Calculated properties

r2SCAN run on CsCuHfS3 [Pnma] finished: shear modulus = 24 GPa, elastic modulus = 61 GPa
derived from r2SCAN and from AFQMC on cohesion (with the RPA's size correction) run on ZnBeWMoN4 [P3m1] finished: E_coh/V (AFQMC) = 0.582 eV/Å³
r2SCAN+U run on NiIn3O6 [P-1] (remark: the magnetic order is undecided) finished: maximum on-site magnetic moment = 1.69 Bohr magnetons, saturation magnetic polarisation Js = 0.10 T, magnitude of the spin polarization at the Fermi level = 96 %, ferromagnetic stabilization energy relative to the lowest competing magnetic order = 0.0 meV per magnetic atom
r2SCAN+U run on HfTi3O5 [P-1] finished: density = 6.40 g/cm3, energy relative to competing phases = 147 meV/atom
r2SCAN run on Sc2Fe9Ga4Si2 [R-3m] finished: V/N = 13.4 Å3/atom
r2SCAN run on Be2AsP3 [Imm2] finished: theoretical Eg = 0.00 eV
r2SCAN run on Sr3Co2Ni4P6 [Immm], (010) surface finished: surface energy = 0.90 J/m²
r2SCAN+U run on Na2Mn(SeO4)2·2H2O [P21/c] finished: theoretical minimum direct band gap = 2.98 eV
r2SCAN run on CoPd [P4/mmm] finished: magnetic moment per atom = 1.19 μB/atom; vs expt.: CoPd (alloy, Fm-3m): saturation moment per atom 1.165 μB (magnetic induction)
r2SCAN+rVV10 run on Pt2ZnIn [I4/mmm] finished: V/N = 15.7 Å3/atom
r2SCANh run on VSbO4 [I41md] finished: maximum on-site magnetic moment = 1.53 Bohr magnetons, saturation magnetic polarisation Js = 0.36 T, ferromagnetic stabilization energy relative to the lowest competing magnetic order = 2 meV per magnetic atom
the RPA on formation and cohesion (on r2SCAN's orbitals) run on BaB4O7 [Pmn21] finished: RPA-calculated E_form = -2.86 eV atom⁻¹, RPA cohesive energy = 6.31 eV atom⁻¹
optB86b-vdW run on TlAuSe [Cmcm] finished: theoretical Eg = 0.47 eV
r2SCAN run on CsCuPoTe3 [P212121] finished: electronic dielectric permittivity εel (r2SCAN meta-GGA) = 12.84
r2SCAN run on Cs2SiH6 [Fm-3m] finished: average H2 desorption energy for complete release = 0.74 eV per molecule, theoretical gravimetric H2 release capacity = 2.02 %
r2SCAN run on FeIr3 [P63/mmc] finished: density = 19.09 g/cm3, energy relative to competing phases = 40 meV/atom, E_coh = 6.58 eV atom⁻¹, DOS at EF = 0.78 per eV per atom; vs expt.: FeIr3 (chengdeite, Pm-3m): density 19.3 g/cm³ (X-ray density)